Simulation summary

chalcopyrite BeSnP2 by HLE16 => calculated minimum direct band gap 1.756 eV
trigonal ScInPbBr6 (P312, #149) by PBEsol => calculated minimum direct band gap 2.415 eV
tetragonal SnCdZn6Se8 (P-42m, #111) by HSE06 => calculated minimum direct band gap 1.756 eV
rhombohedral InBPSb (R3m, #160), [0001] axis strained uniaxially by -1.5% by vdW-DF3-opt1 => calculated minimum direct band gap 0.538 eV
YScGe2O7 (C2) by mBEEF => calculated minimum direct band gap 4.975 eV
rhombohedral CaNaSCl (R3m, #160) by HSE06 => calculated minimum direct band gap 4.314 eV
orthorhombic CsTlSiCl5Br (Imm2, #44) by PBEsol => calculated minimum direct band gap 2.667 eV
orthorhombic Hg2CdTe3 (Imm2, #44), constrained to the Hg2ZnTe3 lattice by B1WC => calculated minimum direct band gap 0.520 eV
ZrS2 (Pbca) by HISS => calculated minimum direct band gap 2.259 eV
orthorhombic Cs2PtI2Br2 (Pmm2, #25) by DD-r²SCANH => calculated minimum direct band gap 4.335 eV
monoclinic CaPb2Br5Cl (Cm, #8) by DD-r²SCANH => calculated minimum direct band gap 5.327 eV
Pb4CdSTe4 (R-3m), +0.8% biaxial strain in the (0001) plane by r²SCAN+SOC => calculated minimum direct band gap 0.250 eV
tetragonal BaB2C2 (I4/mcm, #140) by r²SCANh => calculated minimum direct band gap 0.838 eV
rutile HfO2, biaxial ε_∥ = +1%, (001) plane by HSE06 => calculated minimum direct band gap 5.537 eV; vs experiment: unstrained HfO2 (monoclinic, P21/c): smallest direct gap = 5.61 eV (powder, 300 K, diffuse reflectance)
trigonal Sn4TiS4Se6 (P3m1, #156), biaxial ε_∥ = +2.25%, (0001) plane by HISS => calculated minimum direct band gap 1.505 eV
orthorhombic AgC2N3 (Pnma, #62) by LDA => calculated minimum direct band gap 3.639 eV